First-principles data

r2SCAN+rVV10 predicts that tetragonal Sn2Au2K (space group I4/mmm) has a density of 8.55 g/cm³, an energy above competing phases of 41 meV/atom, a cohesive energy of 3.36 eV/atom and a states at Fermi level of 0.44 per eV per atom. RPBE predicts that hexagonal Ga2IrHf6 (space group P-62m) (remark: −2.66 eV on another face) has an adsorption energy of CO by RPBE of -3.05 eV. r²SCAN gives rhombohedral NaAsTe (space group R-3) a net moment of 0.00 μB/atom. HSE predicts that 4H-silicon has a calculated band gap of 1.12 eV. In experiments on Si (phase not stated), the band gap is 1.17 eV (minimum gap). r²SCAN gives a hexagonal SnZr2N(10-10) slab (space group P6_3/mmc) (remark: on (10−10), O next to Zr, H to N and Zr) a barrier to splitting adsorbed H2O in r2SCAN of 0.55 eV and a transition-state energy for splitting H2O in r2SCAN of -0.24 eV. the study of a defect (r2SCAN+rVV10, against HSE06's band edges) predicts that a H_{i} center in orthorhombic AlIn2As3 (space group C222_1) has a defect's formation energy in mid-gap, under the growth that favours it of 1.72 eV. r²SCAN gives CeAl2 (space group I41/amd) an energy of formation of -0.44 eV/atom. Experiment gives CeAl2 (Fd-3m) a formation enthalpy of -150 kJ/mol (powder, 300 K, direct isoperibol calorimetry). r²SCAN predicts that rhombohedral AlFeW9 (space group R3m) has a bulk modulus of 271 GPa. r²SCAN predicts that monoclinic Ni3BaAs2 (space group C2/m) has an energy of formation of -0.58 eV/atom. r²SCAN gives orthorhombic TiLaClF6 (space group Pnma) an electron self-trapping energy of 1.34 eV, a depth of the self-trapped electron's level of 2.73 eV and a self-trapping energy of an electron on a metal or metalloid of 1.34 eV. HSE predicts that orthorhombic Ti11NiO24 (space group Immm) has a calculated band gap of 1.46 eV. r²SCAN gives rhombohedral HgSrS2 (space group R-3m) a density of 4.31 g/cm³, an energy above competing phases of 67 meV/atom and a cohesive energy of 3.34 eV/atom. r2SCAN+rVV10 gives Li3As4O12 (space group C2/m) (remark: the magnetic order is undecided) a largest atomic moment of 0.39 μB, a magnetisation of 0.06 T and a lead of parallel spins over the best other order of 0.0 meV per magnetic atom. r2SCAN+rVV10 gives a cubic Al4ScRbCSe6(731) slab (space group F-43m) a surface energy of 0.94 J/m2. r2SCAN+rVV10 predicts that orthorhombic Cu2AgK2SeS2 (space group Cmcm) has an energy of formation of -0.64 eV/atom. HSE predicts that orthorhombic ZnCd2MgO4 (space group Imma) has a volume of 11.3 Å³/atom. r²SCAN gives orthorhombic Pt2W (space group Cmcm) a shear modulus of 136 GPa and a Young's modulus of 357 GPa. r2SCAN+rVV10 gives tetragonal Mg4SbTe2Br (space group I-42m) a net moment of 0.00 μB/atom. r²SCAN gives orthorhombic Cu6GeSi2S9 (space group Imm2) a density of 4.16 g/cm³, an energy above competing phases of 22 meV/atom and a cohesive energy of 4.00 eV/atom. the study of adsorption in HSE06 (starting from r2SCAN+rVV10's structures) predicts that the (100) surface of downeyite (selenium dioxide) (slab: large) has an adsorption energy of H by HSE06 of -0.37 eV. r2SCAN+U predicts that cubic Au3Fe4LaO12 (space group Im-3) has a density of 8.55 g/cm³ and an energy above competing phases of -31 meV/atom. r²SCAN gives tetragonal lanthanum copper oxysulfide (LaCuOS) (space group P4/nmm) an energy of formation of -2.28 eV/atom. r2SCAN+rVV10 gives cubic RbCsTe (space group F-43m) an energy of formation of -1.20 eV/atom. r²SCAN predicts that cubic Tc12Re12ZrGe4 (space group I-43m) has a shear modulus of 59 GPa and a Young's modulus of 166 GPa.